Co7O2(AsO6)(AsO4) [Imma] was studied in r2SCAN+U, where its calculated minimum direct band gap equals 2.03 eV.

K3I2Br [P-3m1] was studied in HSE06, where its calculated minimum direct band gap equals 4.86 eV.

RbAlF4 [P4/mbm] was studied in HSE06, where its calculated minimum direct band gap equals 9.80 eV.

Lu2CdS4 thiospinel was studied in HSE06, where its calculated minimum direct band gap equals 2.13 eV and its calculated E_gap with SO coupling equals 2.07 eV. Measurements on Lu2CdS4 (Fd-3m) find a band gap of 2.5 eV (powder, 300 K, optical).

Within HSE06, Cs4MgF6 [R-3c] is found to have a calculated minimum direct band gap of 7.22 eV.

RbAuTe [Pmma] was studied in r2SCANh, where its calculated minimum direct band gap equals 1.71 eV, its calculated E_gap with SO coupling equals 1.58 eV, its mass density equals 6.12 g/cm³ and its energy relative to competing phases equals -67 meV/atom.

Within HSE06, scheelite-type SrZnF4 is found to have a calculated minimum direct band gap of 7.68 eV.

HfNI [R-3m] was studied in HSE06, where its calculated minimum direct band gap equals 3.00 eV and its calculated E_gap with SO coupling equals 1.30 eV.

Within HSE06, BiSc(BO3)2 [R-3] is found to have a calculated minimum direct band gap of 5.34 eV and a calculated E_gap with SO coupling of 4.29 eV.

BeHgSi2As4 [I-4] was studied in HSE06, where its calculated minimum direct band gap equals 1.86 eV, its calculated E_gap with SO coupling equals 1.55 eV, its mass density equals 5.51 g/cm³ and its energy relative to competing phases equals 48 meV/atom.

TlInSe2 [I4/mcm] was studied in HSE06+D3, where its calculated minimum direct band gap equals 0.93 eV, its calculated E_gap with SO coupling equals 0.72 eV, its mass density equals 7.46 g/cm³ and its energy relative to competing phases equals -48 meV/atom. Experimentally, it has a smallest direct gap of 1.36 eV (TlSe type, single crystal, forbidden direct transition, extrapolated to zero pressure, optical absorption), a band gap of 1.22 eV (single crystal, 300 K, indirect) and a density of 7.18 g/cm³ (tetragonal, single crystal, 293 K).

Within HSE06, Ba2GeO4 [Pna21] is found to have a calculated minimum direct band gap of 5.99 eV.

AgHg2AlSe4 [I-42m] was studied in HSE06, where its calculated minimum direct band gap equals 0.95 eV and its calculated E_gap with SO coupling equals 0.86 eV.

Within HSE06, AgAl3As2Te2 [P-4m2] is found to have a calculated minimum direct band gap of 1.63 eV and a calculated E_gap with SO coupling of 1.47 eV.

Within HSE06, BaGe7N10 [Pc] is found to have a calculated minimum direct band gap of 3.92 eV.

Within HSE06, BiRu2O6 [P-31m] is found to have a calculated minimum direct band gap of 0.80 eV, a mass density of 7.38 g/cm³ and an energy relative to competing phases of 32 meV/atom.

Within HSE06, MgS [F-43m] is found to have a calculated minimum direct band gap of 4.52 eV, a mass density of 2.06 g/cm³ and an energy relative to competing phases of 22 meV/atom. In experiments on MgS (Fm-3m), the density is 2.66 g/cm³ (calculated from X-ray cell).

SiTe [Cmc21] was studied in HSE06, where its calculated minimum direct band gap equals 1.04 eV and its calculated E_gap with SO coupling equals 0.91 eV. As measured, SiTe (amorphous) has an optical gap of 1.24 eV (mobility edge to mobility edge transition, pump-probe reflectivity).

Within HSE06, Cu2ZnGeSeS3 [Cm] is found to have a calculated minimum direct band gap of 1.44 eV.

Ca2Ni3O8 [C2/m] was studied in r2SCAN+U, where its calculated minimum direct band gap equals 1.44 eV.

Within r2SCAN+U, MgV3O8 [P21/c] is found to have a calculated minimum direct band gap of 1.61 eV.

Tm2OS2 [P21/c] was studied in HSE06 (remark: 4f levels left out), where its calculated minimum direct band gap equals 3.76 eV.

Within r2SCANh, chalcopyrite CuInTe2 is found to have a calculated minimum direct band gap of 1.02 eV, a mass density of 5.96 g/cm³ and an energy relative to competing phases of -52 meV/atom. When it is measured, the band gap is 0.95 eV (chalcopyrite, 298 K) and the density is 6.1 g/cm³ (chalcopyrite).

AlSbI6 [P21/m] was studied in HSE06, where its calculated minimum direct band gap equals 2.28 eV and its calculated E_gap with SO coupling equals 2.12 eV.

CaGeN2 [P212121] was studied in r2SCANh, where its calculated minimum direct band gap equals 4.20 eV and its mass density equals 4.51 g/cm³.

LiNiPO4 [Pnma] was studied in HSE06, where its calculated minimum direct band gap equals 5.70 eV. Experimentally, LiNiPO4 (Pnma) has an optical gap of 5.1 eV (powder, main absorption edge in diffuse reflectance).

Tl6WO12 [R-3] was studied in HSE06, where its calculated minimum direct band gap equals 1.42 eV.

Hg2ZnTe3 [Cc] was studied in HSE06, where its calculated minimum direct band gap equals 0.66 eV and its calculated E_gap with SO coupling equals 0.36 eV.

Within r2SCANh, Bi3GaO6 [Cm] (nonmagnetic calculation) is found to have a calculated minimum direct band gap of 3.57 eV and a mass density of 8.45 g/cm³.

Cu2ZnSnTe2Se2 [C2] was studied in HSE06, where its calculated minimum direct band gap equals 0.57 eV.

ZnInAlO4 [Cmcm] was studied in HSE06, where its calculated minimum direct band gap equals 3.51 eV.

Cu2ZnSnSe2S2 [Fmm2] was studied in HSE06, where its calculated minimum direct band gap equals 0.83 eV and its calculated E_gap with SO coupling equals 0.81 eV.